{"compound": "LaScAl₂O₆", "space_group": "P3̄m1, #164", "system": "+1% strain applied along the [112̄0] axis", "method": "GW (G0W0 from r2SCAN)", "strong optical absorption onset E_onset at 10 μm⁻¹ [eV]": 5.901, "reflectivity at 589 nm [%]": 9.628, "RI at 589 nm": 1.900, "Im(ñ) at 589 nm": 0.000, "RI at 193 nm": 2.497, "Im(ñ) at 193 nm": 0.205}
{"compound": "In₄GaN₂As₃", "space_group": "Cm, #8", "method": "PBEsol", "formation energy per atom [eV/atom]": 0.00}
{"compound": "P2-NaCoO₂", "method": "PET-OMat-S (machine-learned potential)", "volume per atom [Å³ per atom]": 9.7}
{"compound": "SnSSe", "space_group": "P6₃mc, #186", "method": "PET-OMat-S+D3(BJ) (machine-learned potential)", "lowest zone-centre optic mode frequency (negative when imaginary) [1/cm]": 25.33}
{"compound": "SrSnS₂", "space_group": "Amm2, #38", "method": "PBEsol", "formation energy per atom [eV/atom]": -1.34}
{"compound": "MnCo2Ge", "space_group": "Fm-3m", "system": "-3% biaxial strain in the (001) plane", "method": "PBEsol", "calculated density [g/cm3]": 9.222, "⟨d_NN⟩ [Å]": 2.433, "minimum first-shell distance around Ge [Å]": 2.433, "maximum first-shell Ge–neighbour separation r_max [Å]": 2.433, "out-of-plane strain normal to (001) [%]": 4.008}
{"compound": "Cu₇S₅SeTe", "space_group": "R3m, #160", "method": "MS-PBEl", "electronic DOS in a window of about ±0.4 eV centered on the Fermi energy [states/eV per atom]": 0.764}
{"compound": "SiH3F2NOS", "space_group": "P-1", "system": "at 0.5 GPa", "method": "rVV10", "volume per atom [Å³ per atom]": 12.7}
{"compound": "V₂Pt₂Se₅Te₃", "space_group": "P3m1, #156", "method": "rVV10", "volume per atom [Å³ per atom]": 23.8}
{"compound": "Ba3Au4In2", "space_group": "C2/m", "system": "-0.8% uniaxial strain along [010]", "method": "OFR2", "electronic DOS in a window of about ±0.2 eV centered on the Fermi energy [states/eV per atom]": 0.636}
{"compound": "InGaAl₄Se₆", "space_group": "Cm, #8", "system": "applied [010]–[001] shear of +2.25%", "method": "SCAN+rVV10", "hole effective mass (harmonic mean over directions) [mₑ]": 1.341}
{"compound": "BaMg₂Ag₃", "space_group": "P4/mmm, #123", "method": "AM05", "remark": "doubtful", "electronic DOS in a window of about ±0.2 eV centered on the Fermi energy [states/eV per atom]": 0.437}
{"compound": "TiNiCu₂", "space_group": "P4/nmm, #129", "method": "HSE06", "formation energy per atom [eV/atom]": -0.16}
{"compound": "CdAl₂SnO₆", "space_group": "P3̄m1, #164", "method": "MACE-MPA-0+D3(BJ) (machine-learned potential)", "lowest zone-centre optic mode frequency (negative when imaginary) [1/cm]": 64.05}
{"compound": "MnCo₂Ga₃", "space_group": "P4/mmm, #123", "method": "SevenNet-0 (machine-learned potential)", "remark": "doubtful: it relaxed to a cell whose proportions differ from the given one's by over 8%", "K_0 [GPa]": 122}
{"compound": "BaNiCl₆", "space_group": "R3̄m, #166", "system": "under 4 GPa pressure", "method": "r²SCAN", "ΔV/V_0 [%]": -10.18}
{"compound": "ilmenite-type CaSnO₃", "measured": "band gap = 4.4 eV (powder, optical absorption)", "method": "LDA", "computed VBM–CBM gap [eV]": 3.01}
{"compound": "Sc₂Ti₂WAl₃", "space_group": "I4̄m2, #119", "method": "PBEsol", "computed VBM–CBM gap [eV]": 0.00}
{"compound": "MgZrN₂", "space_group": "I4₁/amd, #141", "method": "LDA", "electron effective mass [mₑ]": 0.24}
{"compound": "Cu₂CaSiSSe₃", "space_group": "Cm, #8", "method": "PET-OMat-S (machine-learned potential)", "formation energy per atom [eV/atom]": -0.73}
{"compound": "HfFeIr2Co2Ga2", "space_group": "P-4m2", "method": "PET-OMat-S (machine-learned potential)", "remark": "doubtful: it relaxed to a cell whose proportions differ from the given one's by over 8%", "formation energy per atom [eV/atom]": -0.43}
{"compound": "WPt₄Ag₃", "space_group": "I4/mmm, #139", "method": "HSE06", "computed VBM–CBM gap [eV]": 0.00}
{"compound": "Zr3TiO8", "space_group": "P-43m", "method": "PBEsol", "computed VBM–CBM gap [eV]": 3.41}
{"compound": "Ni₃In", "space_group": "Pm3̄m, #221", "system": "applied [110]–[001] shear of +1.8%", "method": "PBEsol", "net magnetization [μB per atom]": 0.17}
{"compound": "Ti5Ga2N3", "space_group": "R-3m", "system": "at 6 GPa", "method": "r²SCAN", "ΔV/V_0 [%]": -3.007}
{"compound": "H₂Cd₂O₃", "space_group": "P3̄m1, #164", "method": "BEEF-vdW", "C33 [GPa]": 35.58, "C44 [GPa]": 7.39, "Voigt-Reuss-Hill Poisson ratio ν_VRH": 0.303}
{"compound": "Li₃UO₄", "space_group": "P2/c, #13", "method": "PBEsol0", "net magnetization [μB per atom]": 0.12}
{"compound": "TaPt₃Se₈", "space_group": "C2/m, #12", "system": "+1.6% strain applied along the [001] axis", "method": "r2SCAN+D3(BJ)", "computed VBM–CBM gap [eV]": 0.00}
{"compound": "Al₇P₆Sb", "space_group": "Cm, #8", "system": "under 0.5 GPa pressure", "method": "r²SCAN", "hole effective mass (harmonic mean over directions) [mₑ]": 0.357}
{"compound": "SnZrO3", "space_group": "Amm2", "system": "-0.5% biaxial strain in the (010) plane", "method": "r²SCAN", "volume per atom [Å³ per atom]": 14.5}
{"compound": "Sn6Si3C", "space_group": "I-4m2", "system": "at 4 GPa", "method": "r²SCAN", "ΔV/V_0 [%]": -5.436}
{"compound": "TiCoPtAl", "space_group": "F4̄3m, #216", "system": "-2.4% strain applied along the [001] axis", "method": "r2SCAN+rVV10", "electronic DOS in a window of about ±0.2 eV centered on the Fermi energy [states/eV per atom]": 0.200, "average band velocity magnitude at E_F [10⁵ m/s]": 2.834, "electron spin polarization in an energy window around E_F [%]": 80.30, "maximum local spin moment [μB]": 1.676, "energy relative to the unstrained structure [meV/atom]": 4.060, "uniaxial stress σ (positive in tension) [GPa]": -3.877}